Computed values

Within hybrid DFT (HSE06), barium niobium iron oxide (Ba₃NbFe₂O₉) in P3̄m1 is found to have a largest spin moment on one atom of 3.927 μB. hafnium niobium phosphide (HfNb₂P) in Cmcm was studied in vdW-DF2, where its density of states within about 0.4 eV of the Fermi level equals 0.543 states/eV per atom. Ge1 N2 Si1 V4 in P6̄m2 was studied in DFT-PBEsol, where its volume equals 11.1 Å³ per atom. The (110) surface of V3SiC in Cmcm (11.5 Å film) was studied in r2SCAN+rVV10, where its work function equals 3.86 eV. Within DFT (LDA), the (1 1 0) surface of Fe₂Ir₃Zn intermetallic in P4/mmm (film 5.7 angstroms in thickness) is found to have a net magnetic moment of 0.85 μB per atom. Within hybrid DFT (HSE06), the (110) surface of Ta5VMo4 in P4/mmm (4.5 Å film) (remark: doubtful: it includes the strain energy of another functional's geometry) is found to have a surface energy of 2.91 J/m². calcium indium oxide (Ca₄In₂O) in I4₁/amd was studied in DFT-PBEsol, where its bulk modulus equals 48 GPa. The point defect Si_As in As2 Ga5 In1 P4 in C222 (on 1 of 4 sublattice sites) was studied in PET-OMAD-S (machine-learned potential), where its substitution energy equals 1.25 eV. Within MS0, ordered InP₀.₂As₀.₈ (1 0 0) in Imm2 (film 8.6 angstroms in thickness) is found to have an ionization potential of 5.11 eV. Ge substituting for Ga in Ti3GaC in R-3m (1 in 7) was studied in DFT (r2SCAN), where its substitution energy equals 0.15 eV. orthorhombic GdMnO₃ (1 0 0) (film 11.1 angstroms in thickness) was studied in DFT (r2SCAN) (remark: not the ground state), where its surface energy equals 1.12 J/m². Within DFT (r2SCAN), cadmium mercury zinc sulfide (CdHgZnS₃) in P3m1 is found to have a computed widest gap near the Fermi level of 0.909 eV and a computed gap between filled and empty levels of 0.909 eV. The neutral point defect V_S (site 2 of 3) in lanthanum chromium aluminum sulfide (La₃CrAlS₇) in P6₃ (24-atom simulation cell, with respect to the elemental phases) was studied in hybrid DFT (HSE06) (remark: doubtful: it includes the strain energy of another functional's geometry), where its formation energy equals 3.72 eV. The neutral point defect V_Zn in ordered Mg₀.₅Zn₀.₅Te in Pnma (cell size N_atoms = 32) was studied in DFT (r2SCAN) (remark: doubtful: the moment doesn't fit the electron count, so bands are partly filled on this k-mesh), where its net spin moment of the cell equals 1.399 μB and its largest spin moment on one atom equals 0.376 μB. Within hybrid DFT (HSE06), the point defect Sb_Se in chalcopyrite AgAlSe₂ (on 1 of 16 sublattice sites) is found to have a computed widest gap near the Fermi level of 0.847 eV, a computed gap between filled and empty levels of 0.847 eV, a net spin moment of the cell of 1 μB and a largest spin moment on one atom of 0.283 μB. As measured, undoped AgAlSe2 (I-42d) has a band gap of 2.55 eV. Within sX-LDA, ordered Rb₀.₅Li₀.₅Br in Immm is found to have a computed band gap of 4.89 eV. alpha-quartz SiO₂ (0001) in P3₂21 (film 9.1 angstroms in thickness) was studied in HSE06@PBE, where its computed smallest direct gap equals 5.791 eV. As measured, bulk SiO2 (P42/mnm) has an optical gap of 8.75 eV (single crystal, 290 K, optical absorption threshold). Within LAK, K5Li3O4 in P-43m (remark: doubtful: it includes the strain energy of another functional's geometry) is found to have an energy of mixing from Li2O and K2O in the Fm-3m structure of 344.4 meV/atom. Sr2MnO3F in P4/nmm was studied in HSE12 (remark: not the ground state), where its density of states within about 0.4 eV of the Fermi level equals 0.000 states/eV per atom and its largest spin moment on one atom equals 3.427 μB. Within DFT (LDA), the neutral point defect Ga_P (site 2 of 2) in Al5 Ga1 P3 Sb3 in Pmm2 (cell size N_atoms = 24) (remark: doubtful) is found to have a net spin moment of the cell of 0.342 μB and a largest spin moment on one atom of 0.100 μB. Co1 Ge1 Ru3 Si3 in R3 was studied in DFT (r2SCAN), where its net magnetic moment equals 0.14 μB per atom. The neutral point defect Ti_Au (site 2 of 5) in TiAu₉ intermetallic in C2/m (30-site supercell, μ_Au at the Au-rich limit) was studied in OFR2 (remark: doubtful: it includes the strain energy of another functional's geometry), where its formation energy equals 0.03 eV. The (010) surface of GdRu2B2 in Fddd (4.4 Å film) was studied in optPBE-vdW, where its work function equals 4.14 eV. tantalum molybdenum nitride (TaMoN₂) in P6̄m2 was studied in hybrid DFT (HSE06), where its density of states within about 0.2 eV of the Fermi level equals 0.297 states/eV per atom. Within DFT (r2SCAN), the neutral point defect Hᵢ in bismuth tungsten oxide (Bi₂WO₆) in P4₂/mnm (cell size N_atoms = 36) is found to have a net spin moment of the cell of 1 μB. Within PBEsol+DMFT, the (112̄0) surface of silver lead manganese chloride (Ag₂PbMnCl₆) in R3̄ (film 13.3 angstroms in thickness) is found to have a largest lasting moment of a d shell in the paramagnet of 4.874 μB and a largest instantaneous moment of a d shell of 4.886 μB. The (001) surface of Fe2PdNi6 in C2/m (14.3 Å film) was studied in MACE-MPA-0 (machine-learned potential), where its surface energy equals 2.64 J/m². Within r2SCAN+D3(BJ)+SOC, platinum zinc arsenide (Pt₅ZnAs) in P4/mmm is found to have a density of states within about 0.4 eV of the Fermi level of 0.457 states/eV per atom. The neutral point defect Al_Ti in Ti₂NbRu₆Al₃ intermetallic in C2/m (24-atom simulation cell, with respect to the elemental phases) was studied in hybrid DFT (HSE06) (remark: doubtful: it includes the strain energy of another functional's geometry), where its formation energy equals 0.54 eV. barium strontium rhodium oxide (BaSr₂RhO₅) in Immm was studied in SevenNet-0 (machine-learned potential), where its formation energy equals -2.17 eV per atom. potassium sodium tantalum sulfide (KNaTa₂S₆) in Cm was studied in DFT-PBEsol, where its computed band gap equals 0.22 eV. Within DFT-PBEsol, the neutral point defect V_O (site 12 of 12) in molybdenum oxide (MoO₃) in P1 (cell size N_atoms = 32) is found to have a largest shift of a host atom of 0.487 Å.